Computed values

With DFT (r2SCAN), we obtain for In2TaNbO8 (P2) (+1.5% biaxial strain in the (010) plane) (remark: without LO-TO splitting) a highest-frequency Γ mode without LO–TO splitting of 801 cm⁻¹.
When unstrained ZnS (F-43m) is measured, the highest zone-centre phonon is 277 cm⁻¹ (Raman scattering at room temperature). Calculations on ZnS (P6₃mc, hexagonal) ((0001) plane strained biaxially by +3%) with DFT (r2SCAN) (remark: without LO-TO splitting) yield a highest-frequency Γ mode without LO–TO splitting of 333 cm⁻¹.
With DFT-PBEsol, we obtain for Nb₃Pb (Cmcm, orthorhombic) (remark: without LO-TO splitting) a highest-frequency Γ mode without LO–TO splitting of 224 cm⁻¹.
Calculations on BeCdZn₂Se₄ (R3m, rhombohedral) (lattice parameters set to BeCdZn₂S₄ values) with DFT (r2SCAN) (remark: without LO-TO splitting) yield a highest-frequency Γ mode without LO–TO splitting of 603 cm⁻¹.
Calculations on AgTlTe (P4/nmm, tetragonal) with DFT-PBEsol (remark: without LO-TO splitting) yield a highest-frequency Γ mode without LO–TO splitting of 112 cm⁻¹.
Calculations on LuCuSi (P63mc) (+2% biaxial strain in the (0001) plane) with PET-OMat-S (machine-learned potential) (remark: without LO-TO splitting) yield a highest-frequency Γ mode without LO–TO splitting of 302 cm⁻¹.
Calculations on rocksalt TiC (uniaxial [001] strain of +1.5%, laterally clamped) with hybrid DFT (HSE06) (remark: without LO-TO splitting) yield a highest-frequency Γ mode without LO–TO splitting of 526 cm⁻¹.
With DFT (r2SCAN), we obtain for InGa₂AlP₄ (I4̄, tetragonal) (remark: without LO-TO splitting) a highest-frequency Γ mode without LO–TO splitting of 423 cm⁻¹.
With DFT (LDA), we obtain for Si₅C (P3m1, trigonal) (remark: without LO-TO splitting) a highest-frequency Γ mode without LO–TO splitting of 737 cm⁻¹.
With DFT (r2SCAN), we obtain for Heusler ScCu₂In ((001) plane strained biaxially by +1%) (remark: without LO-TO splitting) a highest-frequency Γ mode without LO–TO splitting of 237 cm⁻¹.
With DFT (r2SCAN), we obtain for K2ZnSe2 (Ibam) (on the lattice of K2ZnTe2) (remark: without LO-TO splitting) a highest-frequency Γ mode without LO–TO splitting of 194 cm⁻¹.
With DFT-PBEsol, we obtain for KSc₂BiO₆ (R3, rhombohedral) (at p = 8 GPa) (remark: without LO-TO splitting) a highest-frequency Γ mode without LO–TO splitting of 714 cm⁻¹.
Calculations on Ruddlesden–Popper Sr₃Ti₂O₇ (I4/mmm, tetragonal) ((001)-plane biaxial strain: +1.6%, cell clamped out of plane) with r²SCAN+D3(BJ)-ATM (remark: without LO-TO splitting) yield a highest-frequency Γ mode without LO–TO splitting of 688 cm⁻¹.
Experimentally, MgTiO3 (R-3) has a highest zone-centre phonon of 714 cm⁻¹ (powder, 293 K, Raman spectroscopy). With hybrid DFT (HSE06), we obtain for MgTiO3 (Cmcm) (remark: without LO-TO splitting) a highest-frequency Γ mode without LO–TO splitting of 733 cm⁻¹.
Calculations on Ba₂PCl (R3̄m, rhombohedral) with DFT-PBEsol (remark: without LO-TO splitting) yield a highest-frequency Γ mode without LO–TO splitting of 223 cm⁻¹.
With hybrid DFT (HSE06), we obtain for LuPd₂Ag (P4/mmm, tetragonal) (lattice parameters set to ScPd₂Ag values) (remark: without LO-TO splitting) a highest-frequency Γ mode without LO–TO splitting of 198 cm⁻¹.
Calculations on SrGaB₂O₆ (R3̄, rhombohedral) ((0001)-plane biaxial strain: +1%, cell clamped out of plane) with DFT (r2SCAN) (remark: without LO-TO splitting) yield a highest-frequency Γ mode without LO–TO splitting of 1218 cm⁻¹.
When C (diamond, Fd-3m) is measured, the highest zone-centre phonon is 1332 cm⁻¹ (single crystal, T2g, Raman). With rVV10, we obtain for rhombohedral graphite (C) (R-3m) (remark: without LO-TO splitting) a highest-frequency Γ mode without LO–TO splitting of 1544 cm⁻¹.
Calculations on YScCuIn (F4̄3m, cubic) with DFT-PBEsol (remark: without LO-TO splitting) yield a highest-frequency Γ mode without LO–TO splitting of 183 cm⁻¹.
Calculations on MoPtGe (P2₁/m, monoclinic) with PET-OMat-S (machine-learned potential) (remark: without LO-TO splitting) yield a highest-frequency Γ mode without LO–TO splitting of 249 cm⁻¹.
Calculations on CoPdAg₂In (P3m1, trigonal) with DFT (r2SCAN) (remark: without LO-TO splitting) yield a highest-frequency Γ mode without LO–TO splitting of 214 cm⁻¹.
With DFT-PBEsol, we obtain for Rb2NaInF6 (Fm-3m) (remark: without LO-TO splitting) a highest-frequency Γ mode without LO–TO splitting of 500 cm⁻¹.
Calculations on SiGeCl4 (Pmn21) (+1% biaxial strain in the (100) plane) with HSE06+D3 (remark: without LO-TO splitting) yield a highest-frequency Γ mode without LO–TO splitting of 613 cm⁻¹.
With hybrid DFT (HSE06), we obtain for V₂Rh₃ (Immm, orthorhombic) (remark: without LO-TO splitting) a highest-frequency Γ mode without LO–TO splitting of 283 cm⁻¹.